{"formula": "Lu6IrTe2", "sg": "P-62m", "xc": "MACE-MPA-0 (machine-learned potential)", "V/N [A^3/atom]": 26}
{"formula": "Mo₃WS₂Te₆", "sg": "Imm2", "case": "point defect Se(Te) (next to 3 Mo), 1/12 substitution", "xc": "r²SCAN+rVV10", "lattice parameter a [Å]": 3.425, "b [Å]": 27.96, "unit-cell parameter c [Å]": 5.915, "mean distance between the dopant and its 3 nearest neighbours [Å]": 2.566, "change in cell volume per atom [%]": -1.769}
{"formula": "MgBa₂O₃", "sg": "C2/c", "case": "(001) surface plane, film thickness 18.7 Å", "xc": "WC", "ionization potential [eV]": 3.6}
{"formula": "Pd₄Si", "sg": "Fdd2", "case": "point defect Sn(Si), 1/6 substitution", "xc": "DFT (PBEsol)", "N(E) within ~0.4 eV of E_F [states/eV per atom]": 0.498}
{"formula": "ZnPd₂Mg₆", "sg": "P-3m1", "case": "point defect Sn(Mg) (next to 3 Mg, 3 Pd and 1 Zn), 1/24 substitution", "xc": "r2SCAN meta-GGA", "lattice parameter a [Å]": 4.626, "unit-cell parameter c [Å]": 8.670, "mean distance between the dopant and its 7 nearest neighbours [Å]": 2.836, "change in cell volume per atom [%]": 0.518}
{"formula": "TlMoOCl₄", "sg": "C2", "xc": "r²SCAN+rVV10", "lattice parameter a [Å]": 11.80, "b [Å]": 4.043, "unit-cell parameter c [Å]": 7.333, "ρ [g/cm^3]": 4.617, "mean nearest-neighbor separation [Å]": 2.287, "β angle of the conventional unit cell [°]": 109.6}
{"formula": "Zn₂Hg₃CdS₆", "sg": "Cm", "case": "point defect Cd(Zn) (q = 0) (site 1 of 2), 36-atom supercell", "xc": "DFT (PBEsol)", "mean outward relaxation of the nearest neighbours around the defect [Å]": 0.157, "maximum host-atom displacement [Å]": 0.164}
{"formula": "Zr₈N₂O", "sg": "C2/m", "case": "point defect Va(Zr) (q = 0) (12-fold site), 33-atom supercell", "xc": "DFT (PBEsol)", "N(E) within ~0.4 eV of E_F [states/eV per atom]": 0.692}
{"formula": "SnIn₉Au₅", "sg": "Cm", "case": "point defect Pd(Au) (site 1 of 5), 1/15 substitution", "xc": "r2SCAN meta-GGA", "N(E) within ~0.4 eV of E_F [states/eV per atom]": 0.334}
{"formula": "ZnCuAgY₃Mg₃", "sg": "P-6", "case": "point defect Mg(Y) (q = 0), 27-atom cell, chemical potentials of the pure elements", "xc": "r²SCAN+D3(BJ)-ATM", "remark": "doubtful: it includes the strain energy of another functional's geometry", "formation enthalpy [eV]": 0.8}
{"formula": "Ru₂ScP₂", "sg": "I4/mmm", "case": "(100) surface plane, film thickness 6.0 Å", "xc": "HISS", "calculated bandgap [eV]": 0.0}
{"formula": "CuLi₄NCl₂", "sg": "Immm", "case": "(100) surface plane, film thickness 3.6 Å", "xc": "HSEsol", "calculated min. direct gap [eV]": 2.970}
{"formula": "CrNaCs₂F₆", "sg": "Fm-3m", "xc": "HSEsol", "largest atomic spin magnetic moment [μ_B]": 2.591}
{"formula": "Ga₅IrZr₃", "sg": "P31m", "case": "point defect Sn(Ga) (12-fold site), 1/15 substitution", "xc": "PET-OMAD-S (machine-learned potential)", "ΔE_sub [eV]": 0.7}
{"formula": "Y₃LaO₆", "sg": "R3", "xc": "HSE06 hybrid DFT", "lattice parameter a [Å]": 5.875, "unit-cell parameter c [Å]": 15.18}
{"formula": "Pt₇ScCa₂P₃", "sg": "I-4m2", "case": "point defect Neᵢ (q = 0), 26-atom supercell", "xc": "r2SCAN meta-GGA", "maximum host-atom displacement [Å]": 0.237}
{"formula": "PbSr₂", "sg": "Pnma", "xc": "vdW-DF3-opt2", "remark": "doubtful: it includes the strain energy of another functional's geometry", "formation energy from the elements [eV atom⁻¹]": -0.6}
{"formula": "Zn₅PdSr₂", "sg": "P2₁/m", "case": "point defect Cu(Zn) (3-fold site), 1/20 substitution", "xc": "HSE06 hybrid DFT", "N(E) within ~0.4 eV of E_F [states/eV per atom]": 0.389}
{"formula": "AuV₄SiC₂", "sg": "P-6m2", "case": "neutral vanadium on the Au site, 32-atom cell, chemical potentials of the pure elements", "xc": "r²SCAN+SOC", "formation enthalpy [eV]": 0.2}
{"formula": "Ta₃Zr₂C₅", "sg": "R-3m", "case": "point defect O(C) (site 3 of 3), dopant: O, 20%", "xc": "HSE06 hybrid DFT", "N(E) within ~0.4 eV of E_F [states/eV per atom]": 0.320}
{"formula": "SmCsS₂", "sg": "R-3m", "measured": "a = 4.161, c = 24.072 Å", "xc": "DFT (PBEsol)", "lattice parameter a [Å]": 4.155, "unit-cell parameter c [Å]": 23.62, "ρ [g/cm^3]": 4.902, "mean nearest-neighbor separation [Å]": 2.964, "minimum distance between any two atoms [Å]": 2.797}
{"formula": "SnIrMnTi", "sg": "F-43m", "case": "(110) surface plane, film thickness 6.5 Å", "xc": "HSE06 hybrid DFT", "remark": "doubtful", "magnetization M [μB per atom]": 0.9}
{"formula": "KV3Sb5", "sg": "P6/mmm", "case": "Bi substituting for Sb (6-fold site), 1 in 15", "xc": "HSE06 hybrid DFT", "N(E) within ~0.4 eV of E_F [states/eV per atom]": 0.460}
{"formula": "Mg2YAg", "sg": "F-43m", "case": "(110) surface, 7.4 Å film", "xc": "DFT (PBEsol)", "surface formation energy [J/m^2]": 1.0}
{"formula": "GaIn₃P₃Sb", "sg": "Amm2", "xc": "HSE06 hybrid DFT", "lattice parameter a [Å]": 4.219, "b [Å]": 8.397, "unit-cell parameter c [Å]": 11.93, "ρ [g/cm^3]": 4.940, "mean nearest-neighbor separation [Å]": 2.498, "average distance from In to its 4 nearest neighbors [Å]": 2.607}
{"formula": "InAuHf", "sg": "P-6m2", "case": "point defect Ag(Au), 1/12 substitution", "xc": "r²SCAN+rVV10", "ΔE_sub [eV]": 0.7}
{"formula": "Pd₂PtCo₃", "sg": "C2/m", "case": "(100) surface plane, film thickness 10.9 Å", "xc": "HSE06 hybrid DFT", "calculated bandgap [eV]": 0.0}
{"formula": "Zn₇S₃TeSe₃", "sg": "Cm", "xc": "MACE-MPA-0 (machine-learned potential)", "formation energy from the elements [eV atom⁻¹]": -0.7}
{"formula": "SrCa2LaNi", "sg": "P4/mmm", "case": "neutral Ca vacancy, 30-atom cell", "xc": "SOGGA", "N(E) within ~0.4 eV of E_F [states/eV per atom]": 0.961}
{"formula": "GaAl₃Pt₂Sr₂Si₂", "sg": "C2", "xc": "r2SCAN meta-GGA", "average distance from Al to its 8 nearest neighbors [Å]": 2.797, "average distance from Ga to its 8 nearest neighbors [Å]": 2.804}
{"formula": "CsHO", "sg": "Pnma", "case": "(100) surface plane, film thickness 6.6 Å", "xc": "r2SCAN meta-GGA", "surface formation energy [J/m^2]": 0.2}
{"formula": "InLiSi₂O₆ clinopyroxene", "case": "(001) surface plane, film thickness 5.1 Å", "xc": "r2SCAN meta-GGA", "calculated min. direct gap [eV]": 1.889}